With HSE06 hybrid DFT, we obtain for ZnCd3SSe2Te [Cm] (remark: without LO-TO splitting) a top zone-centre optical mode of 263 cm^-1.

Calculations on Al<sub>4</sub>CuTi [Amm2, No. 38] with HISS yield a density of electronic states g(E) within roughly 0.2 eV on either side of the Fermi level of 0.203 states/eV per atom.

With r2SCAN meta-GGA, we obtain for SrPdAg [P-6m2] a volume per atom of 25 A^3/atom.

Calculations on Ga<sub>3</sub>AlCu<sub>2</sub>O<sub>8</sub> [R-3m, No. 166] with DFT (PBEsol) yield a net spin moment of 0.1 μB per atom.

With HSE06 hybrid DFT, we obtain for In3Al2P2Sb3 [R3m] a calculated lowest direct bandgap of 0.327 eV.

With WC, we obtain for LiGeP<sub>2</sub> [I-42d, No. 122] a volume per atom of 21 A^3/atom.

With DFT (PBEsol), we obtain for Ni<sub>3</sub>Fe<sub>3</sub>SbAs<sub>2</sub> [P-62m, No. 189] (remark: not the ground state) a bulk modulus of 152 GPa.

With r2SCAN meta-GGA, we obtain for B20 RuGe [P213] (remark: without LO-TO splitting) a top zone-centre optical mode of 299 cm^-1.

With r2SCAN+D3(BJ), we obtain for Sc<sub>2</sub>CF<sub>2</sub> [P-3m1, No. 164] a lattice parameter a of 3.295 Å, a cell parameter along the c axis of 6.469 Å, a crystallographic density D<sub>x</sub> of 3.819 g/cm^3 and a mean NN distance of 2.208 Å.

Calculations on Tl<sub>2</sub>YLaTe<sub>4</sub> [P2/m, No. 10] with DFT (PBEsol) yield a transverse elastic wave velocity in the polycrystal of 1.684 km s⁻¹ and a Debye characteristic temperature from elastic data of 171.2 K.

Calculations on Al2GeSe [I-42d] (on the lattice of Al2GeS) with rVV10 yield a calculated lowest direct bandgap of 1.316 eV.

With QSGW, we obtain for 1T-PtS2 [P-3m1] (at 3 GPa) a calculated lowest direct bandgap of 1.267 eV.

With DFT-LDA, we obtain for galena (PbS) [Fm-3m] (+0.5% uniaxial strain along [110]) a volume per atom of 25 A^3/atom. When unstrained PbS (Fm-3m) is measured, the volume is 25.91 Å³/atom (150 K, diffraction).

Calculations on AlAuHf [F-43m, No. 216] (biaxial ε<sub>∥</sub> = -0.5%, (001) plane) with PBEsol on HSE06 bands+SOC (remark: doubtful) yield a p-type carrier mobility at room temperature (orientational average) of 41.51 cm2/V·s, a mean in-plane hole mobility at room temperature (plane of strain) of 43.09 cm2/V·s and a μ<sub>h</sub> (300 K, perpendicular to the strained plane) of 38.34 cm2/V·s.

Calculations on ZnMg<sub>4</sub>S<sub>2</sub>Te<sub>3</sub> [R3m, No. 160] with r2SCAN meta-GGA yield a formation energy from the elements of -1.1 eV per atom.

Calculations on γ-Ge3N4 [Fd-3m] with r2SCAN meta-GGA yield a lowest zone-centre optic mode frequency (negative when imaginary) of 153.9 cm^-1, a lattice thermal conductivity at room temperature, averaged over x, y and z of 53.53 W m⁻¹ K⁻¹ and a mean phonon thermal conductivity κ<sub>ph</sub> at room temperature, excluding phonon-isotope scattering of 57.66 W m⁻¹ K⁻¹.